First-principles data

Task: estimate the RPBE result for NdPO4 in P21/c.
Answer: ΔH$_f$ -2.78 eV/atom
In the lab, it shows a formation enthalpy of -1965 kJ/mol (monazite, powder, 298.15 K, high temperature drop solution calorimetry).

Task: estimate the r2SCAN+rVV10 result for orthorhombic ScSI in Pmmn, No. 59.
Answer: ΔH$_f$ -1.88 eV/atom

Task: estimate the BLYP result for monoclinic Ti$_6$Na$_2$O$_{13}$ in C2/m, No. 12.
Answer: ΔH$_f$ -3.04 eV/atom
When it is measured, the formation enthalpy is -6320 kJ/mol (powder, 298.15 K, hydrofluoric acid solution calorimetry).

Q: What does DFT (r2SCAN) give for rock-salt SnTe in Fm-3m?
A: The ΔH$_f$ is -0.27 eV/atom.
When it is measured, the formation enthalpy is -60.6 kJ/mol (give or take 0.043, at 298 K, by mass spectrometry of the vapour).

Q: What does DFT (PBE) give for trigonal Pb$_5$Ge$_3$O$_{11}$ in P3, No. 143?
A: The ΔH$_f$ is -1.41 eV/atom.

Q: What does DFT (LDA) give for orthorhombic SbSBr in Pnma, No. 62?
A: The ΔH$_f$ is -0.47 eV/atom.

Q: What does BEEF-vdW give for LBO (LiB$_3$O$_5$) in Pna2$_1$, No. 33?
A: The ΔH$_f$ is -2.41 eV/atom.
Measurements on LiB3O5 (Pna21) find a formation enthalpy of -2335.9 kJ/mol, or -2.69 eV/atom (orthorhombic, 298 K).

Q: What does DFT (r2SCAN) give for calomel (HgCl)?
A: The ΔH$_f$ is -0.71 eV/atom.
In experiments on it, the formation enthalpy is -265 kJ/mol for Hg2Cl2 (298 K).

Q: What does revPBE+D3 give for monoclinic KSb$_5$S$_8$ in Pc, No. 7?
A: The ΔH$_f$ is -0.48 eV/atom.

Task: estimate the DFT (PBE) result for tetragonal HgF in I4/mmm, No. 139.
Answer: ΔH$_f$ -1.20 eV/atom
In the lab, it shows a formation enthalpy of -1.2576 eV/atom (298 K).

Q: What does HSE06+D3 give for orthorhombic AlOCl in Pmmn, No. 59?
A: The ΔH$_f$ is -2.57 eV/atom.
In the lab, AlOCl (Pmmn) shows a formation enthalpy of -794.8 kJ/mol (powder, 298 K, solution calorimetry).

Task: estimate the DFT (PBEsol) result for GdScS3 in Pnma.
Answer: ΔH$_f$ -2.07 eV/atom

Q: What does vdW-DF3-opt2 give for Cu2ZnGeSe4 in I-4?
A: The ΔH$_f$ is -0.34 eV/atom.

Task: estimate the DFT (r2SCAN) result for magnetite (Fe$_3$O$_4$) in Fd$\bar{3}$m, No. 227.
Answer: ΔH$_f$ -1.65 eV/atom
In the lab, it shows a formation enthalpy of -1118.4 kJ/mol (magnetite, 298.15 K).

Q: What does DFT (LDA) give for spinel Cr$_2$ZnS$_4$ in Fd$\bar{3}$m, No. 227?
A: The ΔH$_f$ is -0.73 eV/atom.

Q: What does vdW-DF-cx give for cubic SrN$_2$O$_6$ in Pa$\bar{3}$, No. 205?
A: The ΔH$_f$ is -1.22 eV/atom.
Measurements on SrN2O6 (Pa-3) find a formation enthalpy of -978.2 kJ/mol (298 K).

Task: estimate the DFT (PBE) result for orthorhombic In$_2$SrO$_4$ in Pnma, No. 62.
Answer: ΔH$_f$ -1.94 eV/atom

Q: What does DFT (r2SCAN) give for orthorhombic GeS$_2$?
A: The ΔH$_f$ is -0.39 eV/atom.
Measurements on GeS2 (P21/c) find a formation enthalpy of -125 kJ/mol (at 298 K, by fluorine bomb calorimetry).

Task: estimate the r2SCAN+rVV10 result for orthorhombic PdGd in Cmcm, No. 63.
Answer: ΔH$_f$ -0.84 eV/atom
In the lab, it shows a formation enthalpy of -165.2 kJ/mol, or -0.8561 eV/atom (powder, direct synthesis calorimetry).

Task: estimate the rev-vdW-DF2 result for orthorhombic KV$_2$O$_{13}$I$_3$ in Ima2, No. 46.
Answer: ΔH$_f$ -1.30 eV/atom

Task: estimate the BEEF-vdW result for alpha-Pt$_2$Si.
Answer: ΔH$_f$ -0.66 eV/atom
Experimentally, Pt2Si (I4/mmm) has a formation enthalpy of -190 kJ/mol (298.15 K, calorimetry).

Q: What does optB86b-vdW give for triclinic Cs$_2$In$_2$Te$_6$O$_{16}$ in P$\bar{1}$, No. 2?
A: The ΔH$_f$ is -1.39 eV/atom.

Task: estimate the vdW-DF3-opt2 result for zinc-blende GaP in F-43m.
Answer: ΔH$_f$ -0.41 eV/atom
Measurements on GaP (F-43m) find a formation enthalpy of -102 kJ/mol (cubic).

Task: estimate the SCAN result for zinc blende CuCl.
Answer: ΔH$_f$ -0.54 eV/atom
Measurements on it find a formation enthalpy of -33 kcal/mol (298 K).

Q: What does r2SCAN-L give for Cu3Au-type Au$_3$Pd?
A: The ΔH$_f$ is -0.08 eV/atom.
Experimentally, Au3Pd (alloy, Fm-3m) has a formation enthalpy of -32 kJ/mol (298 K, direct reaction calorimetry).

Q: What does r2SCAN0 give for monoclinic WZnO$_4$?
A: The ΔH$_f$ is -2.11 eV/atom.
When it is measured, the formation enthalpy is -294.6 kcal/mol (sanmartinite, 298 K).

Task: estimate the optB88-vdW result for chalcopyrite AlAgS$_2$.
Answer: ΔH$_f$ -0.87 eV/atom

Task: estimate the DFT (r2SCAN) result for triclinic MoZnO$_4$ in P$\bar{1}$, No. 2.
Answer: ΔH$_f$ -1.98 eV/atom
In experiments on it, the formation enthalpy is -1139.7 kJ/mol.

Q: What does PET-MAD (a learned potential that was trained on r2SCAN), at its own relaxed structure and not DFT's give for rock salt CaS in Fm$\bar{3}$m, No. 225?
A: The ΔH$_f$ is -2.46 eV/atom.
In the lab, it shows a formation enthalpy of -480 kJ/mol, or -2.5 eV/atom (298 K).

Task: estimate the vdW-DF3-opt2 result for Ga2Sn2S5 in Pna21.
Answer: ΔH$_f$ -0.64 eV/atom

Task: estimate the HSEsol result for As2O5 in P212121.
Answer: ΔH$_f$ -1.23 eV/atom
In experiments on As2O5 (P212121), the formation enthalpy is -221.1 kcal/mol (298 K).

Task: estimate the SCAN result for β-MgMoO4 in C2/m.
Answer: ΔH$_f$ -2.52 eV/atom
Experiment gives it a formation enthalpy of -329.9 kcal/mol, or -2.384 eV/atom (298 K).